Computed values

SrCa2I6 (P-6)
functional: DFT-r2SCAN
electron effective mass: 0.52 electron masses

Zn2SiO4 phase II
functional: B1WC
theoretical smallest direct gap: 4.447 eV
measured: Zn2SiO4 (willemite, R-3): band gap 5.4 eV

monoclinic NbAlO4 (C2/m)
functional: DFT-r2SCAN
static dielectric constant: 12.4
measured: static permittivity 12 (ceramic, microwave frequency)

PtPdCa2H8 (C2/m)
functional: PET-OMAD-S (machine-learned potential)
remark: doubtful: it relaxed to a cell whose proportions differ from the given one's by over 8%
transverse speed of sound in a polycrystal: 1.760 km/s
elastic Debye temperature: 269.7 K

3R-CuLaO2, +3% strain along the [11-20] axis, no transverse cell relaxation
functional: DFT-r2SCAN
lowest optical phonon at the zone centre (negative if imaginary): 108.8 cm⁻¹

Nb3Ti2 (R-3m)
functional: DFT-HSE06
theoretical band gap: 0.00 eV

InSc7 (Fm-3m)
functional: sX-LDA
theoretical band gap: 0.00 eV

Pd8Te (I4/mmm), uniaxial strain ε = +1% along [001]
functional: PET-OMat-S (machine-learned potential)
volume: 16.0 Å³ per atom

ordered Rb0.5K0.5H (R3m)
functional: DFT-PBEsol
static dielectric constant: 7.7

ScRbGeCl6 (P312), -0.75% equibiaxial strain in (10-10)
functional: DFT-r2SCAN
remark: without LO-TO splitting
highest zone-center phonon: 306 cm⁻¹

ordered InP0.75Sb0.25 (Pmm2)
functional: DFT-PBEsol
elastic Debye temperature: 258.3 K

MgCuSi (P4/nmm)
functional: DFT (LDA)
formation energy: -0.19 eV per atom

Fe2Mn (Cmcm), -2.4% equibiaxial strain in (100)
functional: PET-OMat-S (machine-learned potential)
energy relative to the unstrained cell: 19.53 meV/atom
mean in-plane stress, positive in tension: -13.54 GPa

alpha-GeSe (Pnma), -1.5% biaxial strain in the (001) plane
functional: BEEF-vdW
volume: 25.9 Å³ per atom
measured: unstrained GeSe (Pnma): volume 22.91 Å³/atom (diffraction)

Sn4SrSe2S3 (Imm2)
functional: HISS+SOC
remark: doubtful
hole mass (harmonic mean over directions): 0.135 m_e

Ga3AgBa (I4mm), +2.4% (001) biaxial strain, out-of-plane dimension fixed
functional: MACE-MPA-0 (machine-learned potential)
remark: without LO-TO splitting
highest zone-center phonon: 132 cm⁻¹

CrB2 (P6_3/mmc)
functional: DFT-r2SCAN
formation energy: -0.34 eV per atom
measured: CrB2 (P6/mmm): formation enthalpy -130 kJ/mol (298 K)

YAl2S3 (P-3m1)
functional: PET-OMat-S (machine-learned potential)
shear modulus (Hill average): 41.96 GPa
Young's modulus (Hill average): 103.9 GPa
elastic constant C11: 109.4 GPa
elastic constant C12: 23.73 GPa
elastic constant C13: 54.60 GPa
elastic constant C33: 121.8 GPa

TaMoRhPt (Pmmm)
functional: DFT-r2SCAN
formation energy: -0.50 eV per atom

wurtzite BeO (P6_3mc), +1.5% equibiaxial strain in (11-20)
functional: DFT (LDA)
volume: 6.9 Å³ per atom
measured: unstrained BeO (P63mc): volume 6.90 Å³/atom (diffraction)

InPd3 (R-3m)
functional: HSE12
theoretical band gap: 0.00 eV

Pt4BaO8 (R-3m)
functional: DFT-HSE06
remark: doubtful: a missing or small moment may come from starting with too little spin, or none
theoretical band gap: 0.00 eV

In4GaP3As2 (R3m), +3% uniaxial strain along [11-20]
functional: DFT-r2SCAN
lowest optical phonon at the zone centre (negative if imaginary): 34.76 cm⁻¹

TiCsO6I (P312)
functional: DFT-PBEsol
elastic constant C33: 52.02 GPa
elastic constant C44: 12.43 GPa
Poisson's ratio (Hill average): 0.320
longitudinal speed of sound in a polycrystal: 4.343 km/s
transverse speed of sound in a polycrystal: 2.236 km/s
elastic Debye temperature: 288.0 K